First-principles data

Crystal  Space group  System  Theory  Remark  Result  expt.
Si6C5Ge  Cm  antimony-for-silicon substitution (site 5 of 6), 16.7% Sb-doped  PBEsol  -  lattice constant a 17.72 Å; lattice constant b 3.172 Å; lattice constant c 5.458 Å; mean distance from the doped site to its 4 nearest neighbours 2.305 Å; change in volume per atom 9.019 %  -
alpha-Ca (110)  -  film 9.6 angstroms in thickness  PBE+D3(BJ)  -  work function 2.8 eV  Ca (Fm-3m): work function = 2.8 eV (average of many determinations)
Al3GaP2As2  Pm  -  PBEsol  -  highest zone-centre vibration of the computed cell 424.1 cm⁻¹; energy of mixing from Al2PAs and Ga2PAs in the Pmc21 structure 1.888 meV/atom  -
PbCdSeTe  R3m  neutral antisite lead on the tellurium sublattice, 28-atom supercell, elemental reference states  LDA  doubtful  formation energy 1.7 eV  -
rock-salt PbSe (110)  -  film 8.7 angstroms in thickness  HSE06@PBE  -  calculated band gap 1.5 eV  bulk PbSe (Fm-3m): band gap = 0.26 eV (295 K, optical absorption edge)
BaPSe3  P21/c  (010) surface, 4.1 Å film  MACE-MPA-0 (machine-learned potential)  -  surface energy 0.3 J/m2  -
Tl2VCS (11-20)  P-6m2  film 6.8 angstroms in thickness  PW91  doubtful  magnetic moment 0.2 μB/atom  -
MgSn3O4  Pmm2  sheet, 1 layer  LDA  -  cleavage energy 0.4 J/m2  -